Computed values

TiMgO3 (I4/m) | SevenNet-0 (machine-learned potential) | isotropic shear modulus μ (Hill approximation): 29.97 GPa | E_VRH: 73.87 GPa | elastic modulus C11: 75.20 GPa | elastic modulus C12: 1.88 GPa | elastic modulus C13: 40.21 GPa | elastic modulus C33: 165.9 GPa
Pt3V2 (Immm), (100) in-plane biaxial strain of +1.5% | AM05 | DOS within ~0.2 eV of E_F: 0.840 states/eV per atom
CdAu5 (P-62m), at the lattice parameters of Au5Zn | hybrid DFT (HSE06) | DOS within ~0.2 eV of E_F: 0.222 states/eV per atom
GeBi2Sb2Se7 (P3m1) | r²SCAN+rVV10 | reciprocal of the direction-averaged inverse hole effective mass: 0.258 m_e
Co2IrSc (P4/mmm) | DFT-PBEsol | lowest zone-center optical phonon frequency (negative if imaginary): 108.6 1/cm
HfTa2Mn3 (I4/mmm), I4/mmm order with 67% unlike pairs | MS-PBEl | DOS within ~0.4 eV of E_F: 0.638 states/eV per atom | maximum site-projected spin moment: 0.000 μB
NbTaSe (I4mm) | rVV10 | volume: 19.7 A^3/atom
TaNb3C4 (Pm-3m) | DFT (r2SCAN) | DOS within ~0.2 eV of E_F: 0.332 states/eV per atom
monoclinic BiBaO3 (C2/m), ε_[001] = +1.5%, uniaxial | DFT-PBEsol | volume: 16.4 A^3/atom; vs experiment: unstrained BiBaO3 (C2/m): volume = 16.51 Å³/atom (diffraction)
SnTaTi2 (P42/mmc) | DFT-PBEsol | DOS within ~0.4 eV of E_F: 1.391 states/eV per atom | maximum zone-centre phonon frequency ω_max of the modelled cell: 300.8 1/cm
Pt2SnSe6 (C2/m) | rev-vdW-DF2 | volume: 23.5 A^3/atom
ZnPt (Pmmn) | hybrid DFT (HSE06) | volume: 14.7 A^3/atom; vs experiment: ZnPt (P4/mmm): volume = 14.40 Å³/atom (diffraction)
Al3Ag7 (C2/m), +0.75% shear, axes [001] and [010] | EAM (force field) | total energy per atom referenced to zero strain: 0.128 meV per atom | shear stress σ_s: 0.325 GPa
Ru7Gd4Ge6 (Im-3m) | PBE+U | enthalpy of formation: -0.54 eV per atom
Ni3PtSi2 (P-6m2) | HSE12 | calculated E_gap: 0.00 eV
CClN (Pmmn), at 1.5 GPa | DFT (LDA) | volume: 15.9 A^3/atom; vs experiment: CClN (Pmmn) at ambient pressure: volume = 21.63 Å³/atom (diffraction)
Hf4CO (I41md) | r²SCAN+rVV10 | enthalpy of formation: -1.34 eV per atom
AuBe5-type Ni5U, (111) in-plane biaxial strain of +4.5% | DFT (r2SCAN) | total energy per atom referenced to zero strain: 47.32 meV per atom | mean biaxial stress (tension positive): 12.54 GPa
Al6N5As (R3), +1% biaxial strain in the (0001) plane | hybrid DFT (HSE06) | calculated E_gap: 3.11 eV
GaHgCl4 (P-1), +2.4% strain along the [100] axis, no transverse cell relaxation | GW (G₀W₀@r²SCAN) | calculated E_gap: 5.25 eV
Cu9FeTi2 (P4/mmm) | EAM (force field) | elastic modulus C44: 61.50 GPa | Poisson's ratio ν_H in the Hill approximation: 0.356 | aggregate compressional wave velocity V_P: 3.280 km s⁻¹ | transverse acoustic velocity v_T in polycrystalline form: 1.553 km s⁻¹ | elastic Debye temperature θ_D: 222.1 K
μ-Co7Nb6 | AM05 | net magnetic moment μ: 0.18 μB per atom
N (C2221), at 1.5 GPa | PET-OMAD-S+D3(BJ) (machine-learned potential) | volume: 16.9 A^3/atom
Hf5Ta4 (P-3m1) | hybrid DFT (HSE06) | lowest zone-center optical phonon frequency (negative if imaginary): -40.65 1/cm
PbAl2BaO6 (R-3) | hybrid DFT (HSE06) | calculated smallest direct gap: 4.557 eV | reciprocal of the direction-averaged inverse hole effective mass: 1.508 m_e
SnAu (R-3m) | WC | DOS within ~0.2 eV of E_F: 0.430 states/eV per atom | ⟨v_F⟩: 13.41 10⁵ m/s | relative energy E_rel (reference: P4/mmm structure): -99.42 meV per atom
NbTiC (P3m1), ordered P3m1 structure with 50% unlike-atom pairs | SOGGA11 | volume: 13.8 A^3/atom
SrPb2Te3 (P-3m1) | LDA (VWN) | CBM effective mass: 0.16 m_e
NiAs-type NbS (P63/mmc) | PET-OMat-S (machine-learned potential) | volume: 15.7 A^3/atom; vs experiment: volume = 15.42 Å³/atom (diffraction)
Al4CdSbAs3Se (Pm), (100) in-plane biaxial strain of +0.75% | hybrid DFT (HSE06) | calculated E_gap: 1.55 eV
Co3Ga2Ge (Cmmm), spins alternating (001) planes | DFT-PBEsol | volume: 11.6 A^3/atom
AgAuS4 (P2/c), (001) in-plane biaxial strain of +1% | B1WC | calculated smallest direct gap: 1.849 eV